With GGA-PBEsol, we obtain for a 2D form of InGaSe2 (in the unit cell of InGaS2) (remark: doubtful) an ionisation energy of 5.27 eV.
With AM05, we obtain for TaW (space group P4/mmm) a cell volume per atom of 16.9 Å³ per atom.
Calculations on WMo2C3 (space group P-6m2) (under 6 GPa pressure) with GGA-PBEsol yield a length of lattice vector a of 2.878 Å, a cell length c of 8.407 Å, a crystallographic density Dx of 11.34 g cm⁻³, a mean distance to the closest neighbouring atom of 2.172 Å, a smallest first-neighbour distance of tungsten of 2.177 Å and a first-shell W bond distance (max.) of 2.177 Å.
Calculations on FeCoPtNi (space group Pmmm) (+0.75% biaxial strain in the (001) plane) with GGA-PBE yield a length of lattice vector a of 3.672 Å, a unit-cell parameter b of 3.690 Å, a cell length c of 3.708 Å, a crystallographic density Dx of 12.18 g cm⁻³, a mean distance to the closest neighbouring atom of 2.603 Å and a smallest first-neighbour distance of nickel of 2.603 Å.
With r²SCAN, we obtain for a 2D form of Sn6MgZnO8 (remark: doubtful) a CBM effective mass of 0.81 m_e.
Calculations on a 2D form of GeSe with GGA-PBEsol yield an ionisation energy of 4.27 eV.
Calculations on HfZr4N5 (space group R-3m) (ε = +3% along [0001], all other strain components zero) with GGA-PBE (remark: doubtful) yield an energy difference ΔE with respect to the unstrained lattice of 12.91 meV per atom.
With GGA-PBE, we obtain for rhombohedral NaNbO3 (space group R3c) (uniaxial strain ε = -0.75% along [0001]) a cell volume per atom of 12.3 Å³ per atom. In experiments on unstrained NaNbO3 (R3c), the volume is 11.93 Å³/atom (84 K, diffraction).
Calculations on GaInBAs3 (space group P63mc) with PBE+D3(BJ) yield a cell volume per atom of 18.6 Å³ per atom.
Calculations on CdCoSeTe (space group Cm) with GGA-PBEsol yield a formation energy of -0.10 eV per atom.
With RPBE, we obtain for PtAg (space group Pm) a formation energy of 0.01 eV per atom.
With r²SCAN, we obtain for a 2D form of Mn2AsPS6 (+3% in-plane biaxial strain) (remark: doubtful) an E_vac − E_CBM of 5.73 eV.
Calculations on Sn2GeSiTe8 (space group Pmmm) with r²SCAN yield a cell volume per atom of 32.7 Å³ per atom.
With GGA-PBE, we obtain for Ag2Sn3 (space group P-3m1) a formation energy of 0.07 eV per atom.
Calculations on ScBi2FeO6 (space group R3) (under biaxial strain of +0.5% in the (0001) plane) with GGA-PBEsol yield a length of lattice vector a of 5.672 Å, a cell length c of 14.01 Å, a crystallographic density Dx of 7.847 g cm⁻³, a mean distance to the closest neighbouring atom of 2.062 Å, a smallest first-neighbour distance of oxygen of 1.958 Å and a first-shell O bond distance (max.) of 2.498 Å.
With GGA-PBE, we obtain for Ni2PAs (space group Amm2) (Amm2 order with 50% unlike pairs) an electronic density of states near the Fermi level (within about 0.4 eV) of 0.530 states/eV per atom.
Calculations on MgZn2S3 (space group P3m1) with PBEsol+D3(BJ) yield a calculated band-gap energy of 2.23 eV.
Calculations on Y3AlO6 (space group R3) (uniaxial strain ε = -3.6% along [11-20]) with GGA-PBEsol yield a CBM effective mass of 0.54 m_e.
Calculations on Ag5CuIn2 (space group Pmm2) (under +5.4% shear between [100] and [001]) with SevenNet-0 (machine-learned potential) yield an energy difference ΔE with respect to the unstrained lattice of 1.680 meV per atom and a shear stress of 0.567 GPa.
With r²SCAN, we obtain for ZrHf4N5 (space group Immm) a cell volume per atom of 11.6 Å³ per atom.
Calculations on MgCdZnO3 (space group Cm) (+1.5% biaxial strain in the (001) plane) with r²SCAN yield an energy difference ΔE with respect to the unstrained lattice of 2.592 meV per atom and a direction-averaged in-plane stress σip (positive for tension) of 2.150 GPa.
With rVV10, we obtain for SnI2 (space group R-3m) (on the lattice of PbI2) a lowest q = 0 optical phonon frequency ν_opt (minus sign if imaginary) of 17.86 cm⁻¹.
With rVV10, we obtain for τ-boride Hf2Co21B6 an electronic density of states near the Fermi level (within about 0.4 eV) of 1.087 states/eV per atom, a spin polarisation in the vicinity of the Fermi level of -42.88 % and a highest spin magnetic moment among all atomic sites of 1.612 μB.
With GGA-PBE, we obtain for TiTaC2 (space group P4/mmm) an electronic density of states near the Fermi level (within about 0.2 eV) of 0.302 states/eV per atom and an average band velocity magnitude at EF of 6.795 10⁵ m/s.